Calculated properties

r2SCAN gives Ir3Pt2Al5 [P4/mmm] ((001) biaxial strain, ε = -2%) a calculated band gap Eg of 0.00 eV.
r²SCAN+D3(BJ) predicts that C8H26Al2N4 [P-1] (remark: doubtful: the cell isn't fully relaxed) has an orientationally averaged effective hole mass (harmonic average) of 2.952 m_e.
PBEsol+SOC predicts that Mn2Fe3Ni5 [P4/mmm] has an electronic DOS in a window of about ±0.2 eV centered on the Fermi energy of 1.082 states/eV per atom, a largest local spin magnetic moment μ_spin of 2.509 Bohr magnetons and a magnitude of the largest atomic orbital magnetic moment of 0.054 Bohr magnetons.
HSE06 predicts that CoAg7 [I4/mmm] has an average volume per atom of 17.2 Å³/atom.
EV93 gives V2GaS4 [I41/amd] a net magnetization of 0.00 Bohr magnetons per atom.
r2SCAN predicts that TaCu [Cmcm] has a ΔHf of 0.12 eV/atom.
PBEsol predicts that MnZn [P4/mmm] (spins up-up-down) has an avg. NN distance rNN of 2.593 Å.
SevenNet-l3i5+D3(BJ) (machine-learned potential) gives CaInAlSe4 [I-4] (-1% biaxial strain in the (100) plane) an energy relative to the unstrained structure of 0.843 meV atom⁻¹ and an average in-plane stress (σxx + σyy)/2 (tensile > 0) of -0.493 GPa.
rVV10 gives C23H12F3NO6S4 [P-1] a unit-cell parameter a of 7.925 Å, a lattice constant b of 7.946 Å, a length of lattice vector c of 18.24 Å, a ρ_calc of 1.777 g/cm^3, an avg. NN distance rNN of 1.266 Å and a shortest O–X distance (X in the first shell) of 1.220 Å. As measured, it has a = 7.927, b = 8.443, c = 18.761 Å (single crystal, 300 K, single-crystal X-ray diffraction, on the paper's own axes).
r²SCAN+D3(BJ)-ATM predicts that La3Pt2CuIn3 [P-62m] (applied [0001]–[1-100] shear of +3%) has an electronic DOS in a window of about ±0.2 eV centered on the Fermi energy of 0.569 states/eV per atom, an energy relative to the unstrained structure of 3.263 meV atom⁻¹ and a shear stress τ of 1.477 GPa.
MACE-MPA-0 (machine-learned potential) gives Zr2AlO [P63/mmc] (lattice parameters set to Ti2AlO values) a bulk modulus B of 296 GPa.
r²SCAN+D3(BJ) gives carbon dioxide [P42/mnm] (remark: doubtful) a unit-cell parameter a of 4.262 Å.
PBEsol predicts that Ta4Ni [Fmmm] has an average volume per atom of 16.2 Å³/atom.
LDA gives V2Mo3 [R-3m] a ΔHf of -0.13 eV/atom.
LDA gives CaBi2HfO6 [P-6m2] a calculated lowest direct bandgap of 0.341 eV.
mBEEF gives wurtzite cadmium sulfide (uniaxial strain ∥ [1-100]: -0.5%) an average volume per atom of 25.8 Å³/atom. In the lab, unstrained CdS (P63mc) shows a volume of 25.12 Å³/atom (diffraction).
HSE06 gives Mg2BeCd3Te6 [P3m1] an average volume per atom of 32.6 Å³/atom.
PET-OMat-S (machine-learned potential) predicts that Au2Ag2Ga [C2/c] (remark: without LO-TO splitting) has a highest Γ-point phonon frequency of 158 cm⁻¹.
HSE06 gives GdCoPbSi2 [C2] an electronic DOS in a window of about ±0.4 eV centered on the Fermi energy of 0.291 states/eV per atom, a degree of spin polarisation around EF of 2.97 % and a largest local spin magnetic moment μ_spin of 7.112 Bohr magnetons.
rVV10 gives C20H14N4 [P-1] (at a pressure of 3 GPa) an average volume per atom of 8.4 Å³/atom. Measurements on C20H14N4 (P-1) at ambient pressure find a volume of 10.10 Å³/atom (150 K, diffraction).
r2SCAN gives CaRu2S5O [Cm] (+2% uniaxial strain along [100], other dimensions held) an electronic DOS in a window of about ±0.2 eV centered on the Fermi energy of 0.400 states/eV per atom, an energy relative to the unstrained structure of 3.142 meV atom⁻¹ and a uniaxial stress (tension positive) of 3.133 GPa.
SevenNet-0+D3(BJ) (machine-learned potential) predicts that Ba2MgSe2F2 [P-4m2] (lattice parameters set to Ba2CdSe2F2 values) has an elastic stiffness c44 of 26.53 GPa, a ν_VRH of 0.288, a longitudinal wave speed cL in a polycrystal of 3.975 km s⁻¹, a speed of sound (shear waves, polycrystal) of 2.169 km s⁻¹ and a Debye temperature ΘD from the average sound velocity of 246.1 K.
r2SCAN gives Ba3As2P [P-62m] an electron effective mass m* of 0.28 m_e.
r2SCAN gives CrMnPt6 [P4/mmm] (+1% biaxial strain in the (110) plane) a (110) out-of-plane strain of -0.868 %.